First-principles data

* GaAl3Sb4 (I-42m): PET-OMat-S (machine-learned potential) mean phonon thermal conductivity κ_ph at a temperature of 300 K 27.15 W/m-K, phonon thermal conductivity perpendicular to the c-axis at 300 K 27.59 W/m-K, lattice thermal conductivity parallel to c (300 K) 26.26 W/m-K, direction-averaged lattice contribution to the thermal conductivity at 300 K with every element isotopically pure 27.58 W/m-K
* NaTlO2 (R-3m), -2% biaxial strain in the (0001) plane: PET-MAD-S 1.6 (machine-learned potential) mean phonon thermal conductivity κ_ph at a temperature of 300 K 6.788 W/m-K, phonon thermal conductivity perpendicular to the c-axis at 300 K 7.852 W/m-K, lattice thermal conductivity parallel to c (300 K) 4.659 W/m-K, direction-averaged lattice contribution to the thermal conductivity at 300 K with every element isotopically pure 6.798 W/m-K
* cubic lithium sulfide: PET-MAD-S 1.6 (machine-learned potential) mean phonon thermal conductivity κ_ph at a temperature of 300 K 14.14 W/m-K, direction-averaged lattice contribution to the thermal conductivity at 300 K with every element isotopically pure 14.83 W/m-K
* MgZnTe2 (P-4m2), +0.5% isotropic strain within the (001) plane: PET-OMAD-S (machine-learned potential) mean phonon thermal conductivity κ_ph at a temperature of 300 K 10.60 W/m-K, phonon thermal conductivity perpendicular to the c-axis at 300 K 11.32 W/m-K, lattice thermal conductivity parallel to c (300 K) 9.168 W/m-K, direction-averaged lattice contribution to the thermal conductivity at 300 K with every element isotopically pure 10.95 W/m-K
* low quartz (silica), +1% isotropic strain within the (0001) plane: PET-OMat-S+D3(BJ) (machine-learned potential) mean phonon thermal conductivity κ_ph at a temperature of 300 K 7.158 W/m-K, phonon thermal conductivity perpendicular to the c-axis at 300 K 5.410 W/m-K, lattice thermal conductivity parallel to c (300 K) 10.65 W/m-K, direction-averaged lattice contribution to the thermal conductivity at 300 K with every element isotopically pure 7.176 W/m-K [measured: unstrained SiO2 (quartz, P3121): thermal conductivity = 7.5 W/(m K) (298 K, approximate), thermal conductivity = 6.7 W/(m K) (single crystal, in the basal plane, 298 K), thermal conductivity = 12.6 W/(m K) (single crystal, along c, 298 K)]
* Al2AsP (P-4m2): GGA-PBEsol mean phonon thermal conductivity κ_ph at a temperature of 300 K 50.25 W/m-K, phonon thermal conductivity perpendicular to the c-axis at 300 K 53.51 W/m-K, direction-averaged lattice contribution to the thermal conductivity at 300 K with every element isotopically pure 50.25 W/m-K
* aluminum antimonide (AlSb) (F-43m): PET-OMat-S (machine-learned potential) mean phonon thermal conductivity κ_ph at a temperature of 300 K 38.12 W/m-K, direction-averaged lattice contribution to the thermal conductivity at 300 K with every element isotopically pure 39.22 W/m-K [measured: thermal conductivity = 0.56 W/(cm K)]
* 8H-silicon carbide, P63mc starting geometry (form 2): PET-OMAD-S (machine-learned potential) (remark: doubtful: the k-mesh, or the interpolation on it, may be too coarse) mean phonon thermal conductivity κ_ph at a temperature of 300 K 347.3 W/m-K, lattice thermal conductivity parallel to c (300 K) 250.9 W/m-K, direction-averaged lattice contribution to the thermal conductivity at 300 K with every element isotopically pure 392.1 W/m-K [measured: SiC (4H, P63mc): thermal conductivity = 345 W/(m K) (single crystal, along c, 300 K, semi-insulating); SiC (α, P63mc): thermal conductivity = 490 W/(m K) (300 K)]
* magnesium orthosilicate (Mg2SiO4) (Fd-3m): PET-OMAD-S (machine-learned potential) mean phonon thermal conductivity κ_ph at a temperature of 300 K 30.32 W/m-K, direction-averaged lattice contribution to the thermal conductivity at 300 K with every element isotopically pure 31.15 W/m-K [measured: Mg2SiO4 (forsterite, Pnma): thermal conductivity = 3 W/(m K) (ceramic, 298 K)]
* zinc-blende ZnTe: PET-OMAD-S+D3(BJ) (machine-learned potential) mean phonon thermal conductivity κ_ph at a temperature of 300 K 20.75 W/m-K, direction-averaged lattice contribution to the thermal conductivity at 300 K with every element isotopically pure 21.87 W/m-K [measured: thermal conductivity = 13.21 W/(m K) (295 K, photopyroelectric diffusivity and effusivity)]
* B6P (R-3m): PET-OMat-S (machine-learned potential) mean phonon thermal conductivity κ_ph at a temperature of 300 K 181.4 W/m-K, phonon thermal conductivity perpendicular to the c-axis at 300 K 189.4 W/m-K, lattice thermal conductivity parallel to c (300 K) 165.5 W/m-K, direction-averaged lattice contribution to the thermal conductivity at 300 K with every element isotopically pure 204.8 W/m-K [measured: thermal conductivity = 0.38 W/(cm K) (rhombohedral), thermal conductivity = 38 W/(m K) (boron carbide type, polycrystal, 300 K)]
* beta-strontium cyanamide (R-3m), -1.6% isotropic strain within the (0001) plane: GGA-PBEsol (remark: doubtful) mean phonon thermal conductivity κ_ph at a temperature of 300 K 11.23 W/m-K, phonon thermal conductivity perpendicular to the c-axis at 300 K 10.47 W/m-K, lattice thermal conductivity parallel to c (300 K) 12.75 W/m-K, direction-averaged lattice contribution to the thermal conductivity at 300 K with every element isotopically pure 11.28 W/m-K
* HT-lithium cobalt oxide, -1% isotropic strain within the (10-10) plane: PET-OMAD-S+D3(BJ) (machine-learned potential) mean phonon thermal conductivity κ_ph at a temperature of 300 K 36.58 W/m-K, phonon thermal conductivity perpendicular to the c-axis at 300 K 49.85 W/m-K, lattice thermal conductivity parallel to c (300 K) 10.04 W/m-K, direction-averaged lattice contribution to the thermal conductivity at 300 K with every element isotopically pure 37.55 W/m-K [measured: unstrained LiCoO2 (R-3m): thermal conductivity = 4 W/(m K) (polycrystal, 280 K, steady-state)]
* c-boron phosphide: PET-OMat-S (machine-learned potential) mean phonon thermal conductivity κ_ph at a temperature of 300 K 407.0 W/m-K, direction-averaged lattice contribution to the thermal conductivity at 300 K with every element isotopically pure 454.4 W/m-K [measured: thermal conductivity = 350 W/(m K) (300 K)]
* B1 strontium telluride, P = 4 GPa: PET-MAD-S 1.6 (machine-learned potential) mean phonon thermal conductivity κ_ph at a temperature of 300 K 15.87 W/m-K, direction-averaged lattice contribution to the thermal conductivity at 300 K with every element isotopically pure 16.38 W/m-K
* Ga2Al2P3As (P3m1): PET-OMat-S (machine-learned potential) mean phonon thermal conductivity κ_ph at a temperature of 300 K 44.43 W/m-K, phonon thermal conductivity perpendicular to the c-axis at 300 K 49.05 W/m-K, lattice thermal conductivity parallel to c (300 K) 35.20 W/m-K, direction-averaged lattice contribution to the thermal conductivity at 300 K with every element isotopically pure 45.59 W/m-K
* CdCl2-type cadmium bromide (R-3m), +3% [11-20] uniaxial strain: PET-OMat-S+D3(BJ) (machine-learned potential) mean phonon thermal conductivity κ_ph at a temperature of 300 K 1.390 W/m-K, phonon thermal conductivity perpendicular to the c-axis at 300 K 1.830 W/m-K, lattice thermal conductivity parallel to c (300 K) 0.511 W/m-K, direction-averaged lattice contribution to the thermal conductivity at 300 K with every element isotopically pure 1.394 W/m-K
* Cd3STe2 (I-4m2): PET-MAD-S 1.6+D3(BJ) (machine-learned potential) mean phonon thermal conductivity κ_ph at a temperature of 300 K 3.123 W/m-K, phonon thermal conductivity perpendicular to the c-axis at 300 K 3.423 W/m-K, direction-averaged lattice contribution to the thermal conductivity at 300 K with every element isotopically pure 3.162 W/m-K
* zinc-blende aluminum phosphide (F-43m): PET-OMAD-S (machine-learned potential) mean phonon thermal conductivity κ_ph at a temperature of 300 K 85.97 W/m-K, direction-averaged lattice contribution to the thermal conductivity at 300 K with every element isotopically pure 85.97 W/m-K [measured: thermal conductivity = 90 W/(m K) (zincblende, 298 K)]
* C (Fd-3m): PET-OMat-S (machine-learned potential) mean phonon thermal conductivity κ_ph at a temperature of 300 K 2203 W/m-K, direction-averaged lattice contribution to the thermal conductivity at 300 K with every element isotopically pure 3131 W/m-K [measured: thermal conductivity = 2200 W/(m K) (300 K)]
* CsSnAs (P63mc): PET-MAD-S 1.6 (machine-learned potential) (remark: doubtful) mean phonon thermal conductivity κ_ph at a temperature of 300 K 1.354 W/m-K, phonon thermal conductivity perpendicular to the c-axis at 300 K 1.541 W/m-K, lattice thermal conductivity parallel to c (300 K) 0.981 W/m-K, direction-averaged lattice contribution to the thermal conductivity at 300 K with every element isotopically pure 1.364 W/m-K
* InAlN2 (R3m): PET-OMAD-S (machine-learned potential) mean phonon thermal conductivity κ_ph at a temperature of 300 K 74.05 W/m-K, phonon thermal conductivity perpendicular to the c-axis at 300 K 80.31 W/m-K, lattice thermal conductivity parallel to c (300 K) 61.54 W/m-K, direction-averaged lattice contribution to the thermal conductivity at 300 K with every element isotopically pure 74.79 W/m-K
* Al4As3P (P-43m): PET-OMat-S+D3(BJ) (machine-learned potential) (remark: doubtful) mean phonon thermal conductivity κ_ph at a temperature of 300 K 53.07 W/m-K, direction-averaged lattice contribution to the thermal conductivity at 300 K with every element isotopically pure 53.07 W/m-K
* ZnSiN2 (P3m1), at 4.5 GPa: PET-OMAD-S+D3(BJ) (machine-learned potential) mean phonon thermal conductivity κ_ph at a temperature of 300 K 63.85 W/m-K, phonon thermal conductivity perpendicular to the c-axis at 300 K 72.14 W/m-K, lattice thermal conductivity parallel to c (300 K) 47.27 W/m-K, direction-averaged lattice contribution to the thermal conductivity at 300 K with every element isotopically pure 74.24 W/m-K